{"formula": "CaCrOTe", "sg": "No. 31", "xc": "r²SCAN", "remark": "doubtful", "Γ-point frequency of the computational cell's topmost phonon branch [cm-1]": 547.7}
{"formula": "kesterite Ag2ZnSnTe4", "xc": "r²SCAN+SOC", "volume [Å³/atom]": 32}
{"formula": "Zr2TiPtSi4", "sg": "No. 6", "xc": "GGA-PBEsol", "remark": "without LO-TO splitting", "highest phonon wavenumber at q = 0 (without LO–TO splitting) [cm-1]": 437}
{"formula": "Sr3Ag2PdZn3Ga3", "sg": "Cm", "xc": "GGA-PBEsol", "remark": "doubtful: it relaxed to a cell whose proportions differ from the given one's by over 8%", "volume [Å³/atom]": 23}
{"formula": "cadmium metagermanate ilmenite", "measured": "CdGeO3 (C2/c): volume 12.98 Å³/atom (diffraction)", "xc": "HSE", "volume [Å³/atom]": 11}
{"formula": "HfNbRuN3", "sg": "P312", "xc": "r²SCAN", "volume [Å³/atom]": 11}
{"formula": "In4BP5", "sg": "No. 119", "case": "fixed Ga4BP5 cell", "xc": "GGA-PBEsol", "density of states within about 0.2 eV of the Fermi energy [states/eV per atom]": 0.081}
{"formula": "Li2Ga2Se3Te", "sg": "No. 5", "case": "biaxially strained by -2% in the (010) plane", "xc": "r²SCAN", "a-axis length [angstrom]": 12.24, "cell parameter along the b axis [angstrom]": 6.063, "c lattice constant [angstrom]": 5.942, "crystallographic density Dx [g/cc]": 4.404, "mean distance to the closest neighbouring atom [angstrom]": 2.461, "shortest Li nearest-neighbour distance [angstrom]": 2.523}
{"formula": "MgHg4Se5", "sg": "R3m", "xc": "GGA-PBEsol", "lowest zone-center optical phonon frequency (negative if imaginary) [cm-1]": 17.30}
{"formula": "Gd2Si2O7 (gadolinium pyrosilicate)", "sg": "No. 12", "measured": "Gd2Si2O7 (P-1): volume 12.29 Å³/atom (diffraction)", "xc": "PET-OMat-S (machine-learned potential)", "volume [Å³/atom]": 14}
{"formula": "Mg3Y2Sc", "sg": "P4/mmm", "xc": "HSE", "ΔEf [eV/atom]": -0.1}
{"formula": "Mo3Co", "sg": "No. 223", "case": "fixed Mo3Al cell", "xc": "LDA (VWN)", "magnetic moment [μB/atom]": 0.3}
{"formula": "NaAg3ZrS4", "sg": "No. 215", "xc": "HSE", "bulk modulus K [GPa]": 31}
{"formula": "Ba2IrO4", "sg": "No. 139", "case": "shear strain of +3.6% between the [100] and [001] directions", "xc": "GGA-PBEsol", "density of states within about 0.2 eV of the Fermi energy [states/eV per atom]": 0.513, "strain-induced change in total energy [meV/atom]": 2.610, "shear stress [GPa]": 1.556}
{"formula": "ilmenite-type magnesium metagermanate", "case": "biaxially strained by -1.5% in the (10-10) plane", "measured": "unstrained MgGeO3 (R-3): volume 9.67 Å³/atom (diffraction)", "xc": "MACE-MPA-0+D3(BJ) (machine-learned potential)", "volume [Å³/atom]": 10}
{"formula": "Ca2PbBr6", "sg": "No. 12", "xc": "r²SCAN+rVV10", "remark": "doubtful: it includes the strain energy of another functional's geometry", "ΔEf [eV/atom]": -2.1}
{"formula": "BiSb3Te4I4", "sg": "No. 156", "xc": "HSE06+D3(BJ)", "volume [Å³/atom]": 34}
{"formula": "CuAgHgSnS4", "sg": "No. 82", "xc": "DFT-LDA", "volume [Å³/atom]": 22}
{"formula": "GaGeSi6", "sg": "No. 146", "xc": "GGA-PBEsol", "ΔEf [eV/atom]": 0.1}
{"formula": "A15 Mo3Sn", "xc": "r²SCAN+SOC", "volume [Å³/atom]": 17}
{"formula": "YAuZnIn", "sg": "No. 216", "xc": "PET-OMAD-S (machine-learned potential)", "bulk modulus K [GPa]": 84}
{"formula": "CaTiF6 (calcium hexafluorotitanate)", "sg": "No. 148", "xc": "HSEsol", "calculated band-gap energy [eV]": 7.0}
{"formula": "Zr2AgAs4", "sg": "No. 115", "xc": "GGA-PBEsol", "elastic constant C33 [GPa]": 139.9, "elastic constant C44 [GPa]": 48.42, "ν (Hill average)": 0.289, "polycrystalline longitudinal sound velocity [km s⁻¹]": 4.977, "polycrystalline transverse sound velocity [km s⁻¹]": 2.712, "θD^el [K]": 336.3}
{"formula": "Rb2MnCl5Br", "sg": "I4mm", "xc": "GGA-PBEsol", "bulk modulus K [GPa]": 13}
{"formula": "Na4AuIBrCl", "sg": "P2/m", "xc": "r²SCAN+D4", "ε(0)": 7}
{"formula": "HfZr2SiO8", "sg": "No. 121", "case": "at a pressure of 15 GPa", "xc": "GGA-PBEsol", "lowest zone-center optical phonon frequency (negative if imaginary) [cm-1]": 137.0, "average electronic part of the relative permittivity": 4.924, "long-wavelength index of refraction (isotropic average)": 2.219, "birefringence Δn (ne − no)": -0.071}
{"formula": "TiZr2Zn3", "sg": "No. 123", "xc": "PBEsol+DMFT", "largest lasting magnetic moment of any d shell in the paramagnetic regime [Bohr magnetons]": 0.173, "largest instantaneous d-shell magnetic moment [Bohr magnetons]": 1.743, "mass enhancement m*/m": 1.103}
{"formula": "CuCo3Pt2", "sg": "No. 10", "xc": "AM05", "magnetic moment [μB/atom]": 1.0}
{"formula": "wolframite-type MgWO4", "sg": "P2/c", "case": "+2% biaxial strain in the (001) plane, other dimensions held", "measured": "unstrained MgWO4 (wolframite, P2/c): band gap 4.06 eV (direct, optical absorption)", "xc": "rVV10", "calculated minimum direct band gap [eV]": 3.469}
{"formula": "Rb4HCl2Br", "sg": "No. 10", "case": "ε_[100] = +1%, uniaxial", "xc": "PBEsol+D3(BJ)", "volume [Å³/atom]": 33}
{"formula": "LaIrZn", "sg": "No. 187", "case": "uniaxial ε_[1-100] = +2.4%, ε⊥ = 0", "xc": "r²SCAN", "remark": "without LO-TO splitting", "highest phonon wavenumber at q = 0 (without LO–TO splitting) [cm-1]": 205}
{"formula": "LiIrS2", "sg": "No. 164", "xc": "GGA-PBEsol", "volume [Å³/atom]": 16}